1. tetragonal ZnSnO₂ (P4mm): rVV10 volume per atom 17.4 Å³/atom
2. Al3InN4 (Pm-3m): DFT-HSE06 theoretical smallest valence-to-conduction band gap at the same k-point 4.754 eV
3. Nb2VRe (P2/m): r2SCAN+rVV10 N(E) within ~0.2 eV of E_F 0.736 states/eV per atom, mean carrier speed at the Fermi energy 5.168 10⁵ m/s
4. cubic Sc₃LuN (Pm3̄m): PET-OMat-S (machine-learned potential) Hill-averaged shear modulus G_H 24.19 GPa, E_Hill 65.56 GPa, elastic tensor component C11 89.69 GPa, elastic tensor component C12 68.02 GPa, elastic tensor component C44 41.08 GPa
5. orthorhombic MgZnO₂ (Pmmn): DFT-PBE volume per atom 9.9 Å³/atom
6. AuIn4 (Ccce): DFT (LDA) volume per atom 23.6 Å³/atom
7. tetragonal ScHf₂TaO₈ (I4̄), (001) in-plane biaxial strain of +3%, no out-of-plane cell relaxation: DFT-PBEsol low-frequency dielectric constant 85.6
8. tetragonal MgZn₄O₅ (I4̄), (001)-plane biaxial strain: -1%: rigid-ion Morse (force field) energy relative to the unstrained structure 0.591 meV per atom, average of the two in-plane principal stresses (tension taken as positive) -0.828 GPa
9. cubic Fe₃GaN (Pm3̄m): DFT-r2SCAN N(E) within ~0.2 eV of E_F 0.725 states/eV per atom
10. TiCrN2 (P4/mmm), -1.2% biaxial strain in the (110) plane: DFT-PBEsol net spin moment 0.59 μB per atom
11. orthorhombic AlIn₃Sb₂Bi₂ (Fmm2), uniaxial [010] strain of +2%, laterally clamped: DFT-PBE mean nearest-neighbour distance 2.960 Å, shortest bond length from Al to its first coordination sphere 2.848 Å, longest Al–neighbour distance in the first coordination sphere 2.955 Å
12. monoclinic CaZrPd₄P₄ (C2/m): PW91 N(E) within ~0.2 eV of E_F 0.343 states/eV per atom
13. monoclinic Mo₃Mn₃IrPt (Pm), (001)-plane biaxial strain: +3%: DFT (LDA) longest Mo–neighbour distance in the first coordination sphere 3.005 Å, perpendicular strain ε_⊥ along the (001) normal -2.470 %
14. CdSn2ZnO4 (Imm2), at 6 GPa: r2SCAN+D3(BJ) electron effective mass m* 0.67 m_e
15. natrite (disodium carbonate), (010)-plane biaxial strain: +2%: PET-MAD-S 1.6 (machine-learned potential) volume per atom 11.5 Å³/atom [experiment: unstrained Na2CO3 (C2/m): volume = 11.52 Å³/atom (diffraction)]
16. monoclinic Al₄P₂AsSb (Pm): HSEsol theoretical E_gap 1.28 eV
17. InGaTeSe (Ima2): DFT-r2SCAN longest In–neighbour distance in the first coordination sphere 3.599 Å
18. SnSiO4 (Cmmm), -4.5% biaxial strain in the (100) plane, other dimensions held: rigid-ion Morse (force field) (remark: without LO-TO splitting) highest Γ-point phonon frequency 1075 cm⁻¹
19. wurtzite zinc monoselenide (P6₃mc), (0001)-plane biaxial strain: +2%: HSE06@PBE theoretical E_gap 2.28 eV [experiment: unstrained ZnSe (wurtzite, P63mc): band gap = 2.8 eV (300 K, direct)]
20. rhombohedral CoNiO₃ (R3̄): PBE+U maximum local spin moment 1.670 μB
21. AgGa2 (I4/mmm): DFT-PBEsol volume per atom 17.1 Å³/atom
22. monoclinic Sn₃Ge₂SiN₈ (Pm), under uniaxial strain of +0.75% in the [100] direction: DFT-PBE unit-cell parameter a 8.333 Å, b-axis length 3.249 Å, c-axis lattice parameter 8.298 Å, volumetric mass density 5.340 g/cc, mean nearest-neighbour distance 1.897 Å, shortest bond length from N to its first coordination sphere 1.755 Å
23. orthorhombic ZrTi₃O₈ (Cmmm): PBE0 theoretical smallest valence-to-conduction band gap at the same k-point 4.491 eV
24. rhombohedral GaAlP₂ (R3m): PET-MAD-S 1.6 (machine-learned potential) volume per atom 20.4 Å³/atom
25. monoclinic CuAu₂TeS₃I (Cm): DFT-PBE (remark: without LO-TO splitting) highest Γ-point phonon frequency 334 cm⁻¹
26. thortveitite-type indium pyrosilicate, pressure: 6 GPa: DFT-PBEsol low-frequency dielectric constant 9.8
27. monoclinic GeSiCSn (Cm): DFT-PBE N(E) within ~0.4 eV of E_F 0.183 states/eV per atom
28. hexagonal Zr₃Co₃GeSi₂ (P6̄2m): SevenNet-0 (machine-learned potential) volume per atom 15.2 Å³/atom
29. WMo3SeTe7 (Pm), -0.5% uniaxial strain along [100]: PBE+D3(BJ) unit-cell parameter a 6.207 Å, b-axis length 3.453 Å, c-axis lattice parameter 13.34 Å, volumetric mass density 8.397 g/cc, mean nearest-neighbour distance 2.707 Å, shortest bond length from Se to its first coordination sphere 2.631 Å
30. orthorhombic Ni₂GeSi (Pmm2): PET-OMat-S (machine-learned potential) lowest zone-centre optic mode frequency (negative when imaginary) 76.47 cm⁻¹
31. monoclinic FePS₃ (iron thiophosphate) (C2/m), (001)-plane biaxial strain: +2.25%: DFT (LDA) net spin moment 0.80 μB per atom
32. cubic caesium lithium molybdate: PBE+U lowest zone-centre optic mode frequency (negative when imaginary) -71.28 cm⁻¹